First-principles data

aluminium sulfide [Imm2], at the lattice parameters of Al₂Se₃ by GLLB-SC => calculated direct band gap 4.454 eV [experiment: unstrained Al2S3 (P61): band gap 4.1 eV]
phase III potassium nitrate by GW (G0W0 from PBEsol) => calculated direct band gap 7.051 eV
intermetallic MgZrNi₂ [Fm-3m], sheared by +1.5% between the [001] and [110] axes by r2SCAN (remark: without LO-TO splitting) => highest phonon wavenumber at q = 0 (without LO–TO splitting) 305 cm-1
intermetallic W₄Cr [I4/m] by r2SCAN (remark: without LO-TO splitting) => highest phonon wavenumber at q = 0 (without LO–TO splitting) 284 cm-1
Pb4Ge3Sn [P3m1] by HSE06 => ΔH_f 0.3 eV atom⁻¹
SrAs₂Se₄ [P1] by r2SCAN => hole eff. mass (directional harmonic avg.) 1.065 mₑ, highest phonon frequency at q = 0 for the cell used in the calculation 282.3 cm-1
cubic Hf3N4 [I-43d], +3% uniaxial strain along [110], other dimensions held by r2SCAN => calculated energy gap 1.4 eV [experiment: unstrained Hf3N4 (I-43d): band gap 1.8 eV (at an unstated temperature, by x-ray absorption and emission)]
MgZn2P2 [P-3m1] by r2SCAN (remark: without LO-TO splitting) => highest phonon wavenumber at q = 0 (without LO–TO splitting) 302 cm-1
intermetallic Ta₅Ru₃ [P4/mmm] by LDA => volume 16 Å³ per atom
8H-silicon carbide, -0.5% isotropic strain within the (0001) plane by PBEsol (remark: without LO-TO splitting) => highest phonon wavenumber at q = 0 (without LO–TO splitting) 946 cm-1 [experiment: unstrained SiC (3C (zinc blende), F-43m): highest zone-centre phonon 797.5 cm⁻¹ (292 K, FTIR reflectance)]
intermetallic MoPt₂Ni [P4/mmm] by EAM (force field) => elastic tensor component C44 68.48 GPa, ν_VRH 0.402, longitudinal wave speed c_L in a polycrystal 3.879 km/s, polycrystalline shear wave velocity 1.571 km/s, Debye temperature (elastic) 218.8 K
cubic indium(III) phosphide [F-43m] by TM => volume 25 Å³ per atom [experiment: volume 25.03 Å³/atom (diffraction)]
SrIrRhS6 [P312] by PBEsol => density of states N(E) averaged over approximately E_F ± 0.2 eV 0.457 states/eV per atom, Hill shear modulus 17.51 GPa, Hill Young's modulus E_H 48.73 GPa, elastic tensor component C11 149.0 GPa, elastic tensor component C12 100.1 GPa, elastic tensor component C13 62.49 GPa
calcium iridium copper nitride (Ca₂IrCuN₂) [Pmmm] by HSE06 => Debye temperature (elastic) 396.3 K
Ag7Sn [Fm-3m] by GFN1-xTB (tight binding) => wavenumber of the lowest-lying optical phonon at the Brillouin zone centre (negative if imaginary) 71.18 cm-1
Zr₄As₃PTe₂Se₂ [P1] by MACE-MPA-0 (machine-learned potential) => polycrystalline shear wave velocity 2.623 km/s, Debye temperature (elastic) 310.0 K